Calculated properties

Task: estimate the PBE0 result for InGaAs2 (space group Cm).
Answer: computed VBM–CBM gap 1.20 eV
When Ga0.5In0.5As (alloy) is measured, the band gap is 0.8 eV (polycrystal, 100 K, direct, n = 5e16 to 2.5e18 cm-3, photoconductivity).

Q: What does vdW-DF-cx give for antifluorite K2S(111) surface (12.5 Å film)?
A: The ionisation energy is 2.85 eV.

Q: What does vdW-DF-C09 give for HfZrO4 (space group Pc)?
A: The computed width of the largest electronic gap close to E_F is 3.835 eV and the computed gap between the highest occupied and lowest unoccupied levels is 3.835 eV.

Q: What does LDA give for SnSiGe2 (space group I-42d) (remark: doubtful: it includes the strain energy of another functional's geometry)?
A: The formation energy from the elements is 0.04 eV atom⁻¹.

Q: What does rSCAN give for As at the Si position (As_Si) (site 5 of 7) in Ta2W2GeSi7 (space group Cm) (14.3% As)?
A: The density of states within about 0.4 eV of the Fermi energy is 0.247 states/eV per atom.

Q: What does PBE give for ZrMoN2 (space group P-6m2) (remark: doubtful: it includes the strain energy of another functional's geometry)?
A: The formation energy from the elements is -0.85 eV atom⁻¹.

Q: What does r²SCAN+D4 give for Sb2SSeTe (space group R3m)?
A: The average electron effective mass is 0.14 m_0.

Task: estimate the PBE+SOC result for Zn at the Au position (Zn_Au) (site 2 of 3) in Au5CuSn6 (space group P-3m1) (20% Zn).
Answer: density of states within about 0.4 eV of the Fermi energy 0.364 states/eV per atom

Task: estimate the SevenNet-0 (machine-learned potential) result for the (010) surface of Hf3O8 (space group Cmmm) (16.8 Å film).
Answer: surface energy 0.82 J/m²

Task: estimate the PBE result for Sb at the Se position (Sb_Se) in CdI2-type HfSe2 (1 in 18) (remark: doubtful).
Answer: total spin magnetic moment of the cell 0.000 μ_B and largest on-site spin moment 0.000 μ_B

Task: estimate the PBE result for α-Zr(0001) surface (12.9 Å film).
Answer: work function Φ 4.22 eV
In experiments on Zr (P63/mmc), the work function is 4.05 eV (thermionic).

Task: estimate the PW91 result for the (100) surface of TiSiO4 (space group Cmmm) (15.7 Å film) (remark: doubtful: it includes the strain energy of another functional's geometry).
Answer: surface energy 0.65 J/m²

Q: What does PBE give for Li2AgSn (space group F-43m)?
A: The lattice parameter a is 6.590 angstrom, the crystal density is 5.581 g/cm³, the mean nearest-neighbor separation is 2.854 angstrom and the shortest interatomic distance is 2.854 angstrom.
Experiment gives Li2AgSn (F-43m) a = 6.552 Å (diffraction).

Task: estimate the r²SCAN result for VMoN2 (space group P6_3/mmc).
Answer: density of states within about 0.4 eV of the Fermi energy 0.283 states/eV per atom

Q: What does RPBE give for Cd2HgS2Se(11-20) surface (space group P3m1) (8.5 Å film) (remark: doubtful: it includes the strain energy of another functional's geometry)?
A: The surface energy is 0.24 J/m².

Q: What does PBE give for F at the C position (F_C) (site 1 of 2) in HfZr4C2N3 (space group Cm) (1 in 6)?
A: The density of states within about 0.4 eV of the Fermi energy is 0.266 states/eV per atom.

Q: What does optB88-vdW give for AgNiAl(110) surface (space group I4mm) (6.4 Å film)?
A: The work function Φ is 4.55 eV.

Q: What does LDA give for Ti3CN2(100) surface (space group C2/m) (13.5 Å film) (remark: doubtful: it includes the strain energy of another functional's geometry)?
A: The surface energy is 3.78 J/m².

Task: estimate the PBEsol result for AlInN2 (space group Pmc2_1).
Answer: computed VBM–CBM gap 1.34 eV
When Al0.5In0.5N (alloy, wurtzite, P63mc) is measured, the optical gap is 2.56 eV (film, sputtered on sapphire, degenerate n-type 10^20-10^21 cm-3, Burstein-Moss shifted).

Task: estimate the MACE-MPA-0 (machine-learned potential) result for InGaSb2 (space group Cm) (remark: without LO-TO splitting).
Answer: highest-frequency Γ mode without LO–TO splitting 118 1/cm

Q: What does PBE give for InGaNAs (space group R3m)?
A: The formation energy from the elements is -0.06 eV atom⁻¹.

Task: estimate the PBE result for the (110) surface of potarite (PdHg) (space group P4/mmm) (10.6 Å film) (remark: doubtful: it includes the strain energy of another functional's geometry).
Answer: surface energy 0.64 J/m²

Task: estimate the LDA result for a neutral vacant Zr site (Va_Zr) (next to 6 N) in Hf3Zr2CN4 (space group Cm) (30-atom cell, from the pure elements) (remark: doubtful: it includes the strain energy of another functional's geometry).
Answer: E_f 3.57 eV

Q: What does HSE03 give for a neutral Ga vacancy (site 5 of 5) in Ga5P3AsSb (space group Cm) (30-atom cell)?
A: The computed gap between the highest occupied and lowest unoccupied levels is 0.000 eV and the largest on-site spin moment is 0.151 μ_B.